Simulation summary

[r²SCAN+rVV10] Ac2O2Te [Amm2, no. 38]: energy of formation = -3.2 eV/atom
[r²SCAN+rVV10] Cs2ScInI6 [P-3m1, no. 164]: net moment = 0.0 μB/atom
[DFT-r2SCAN] Mg2Tl [P-62m, no. 189]: density = 6.08 g/cm³, energy above competing phases = -5 meV/atom, cohesive energy = 1.90 eV/atom, states at Fermi level = 0.34 per eV per atom; vs measured: Mg2Tl (Fe2P type, P-62m): density = 6.05 g/cm³ (powder, X-ray density)
[DFT-r2SCAN] Pt6ZnGa [Fm-3m, no. 225]: logarithmic mean energy of the phonons that couple in r2SCAN = 8.6 meV, London penetration depth without defects in r2SCAN = 49 nm, coherence length without defects in r2SCAN = 159 nm, spread of the superconducting gap over the Fermi surface in r2SCAN = 31 %, product of λ and the phonons' mean square energy in r2SCAN = 82 meV², thermodynamic critical field at 0 K = 33 mT
[DFT-r2SCAN] barium titanate [Cmc2_1, no. 36]: density = 5.95 g/cm³, energy above competing phases = -40 meV/atom, cohesive energy = 6.46 eV/atom; vs measured: BaTiO3 (P4mm): density = 5.9 g/cm³
[DFT-r2SCAN] Y3Te4 [I-43d, no. 220], without spin polarization: density = 6.31 g/cm³, cohesive energy = 4.59 eV/atom, states at Fermi level = 0.727 per eV per atom
[DFT-r2SCAN] RbTaMoO6 [C2, no. 5]: electronic permittivity = 4.37, lowest optical vibration = 11 cm⁻¹, highest vibration at Γ, with the longitudinal shift = 961 cm⁻¹, largest principal refractive index = 2.14, largest principal Born charge of Mo = 10.63 e
[DFT-r2SCAN] Ba5O4(O2) [Cm]: largest coupling of a longitudinal thickness vibration = 27.7 %, largest longitudinal piezoelectric strain coefficient = 55.3 pC/N, largest longitudinal piezoelectric stress coefficient = 3.01 C/m², largest transverse coefficient e31,f of a clamped film = 1.87 C/m², largest longitudinal piezoelectric voltage coefficient = 112.8 mV m/N, largest harvesting figure e31,f²/ε = 7.9 GPa
[DD-RSH-CAM with spin-orbit coupling] TlMgCl3 [Pm-3m]: theoretical excess of the least direct gap over the band gap by DD-RSH-CAM = 0.00 eV
[DFT-r2SCAN] calcium iridate [Cmcm, no. 63] (remark: the magnetic order is undecided): largest atomic moment = 0.41 μB, magnetisation = 0.00 T, size of the spin polarisation at Fermi level = 0.0 %, lead of parallel spins over the best other order = -2.3 meV per magnetic atom; vs measured: saturation moment per atom = 0.008 μB (polycrystal, 5 K, SQUID magnetometry)
[DFT-r2SCAN] Fe2InO4 [C2/m]: net moment = 0.0 μB/atom
[linear response in r²SCAN] LaNb3Pb [P4/nmm]: electron-phonon coupling λ = 0.81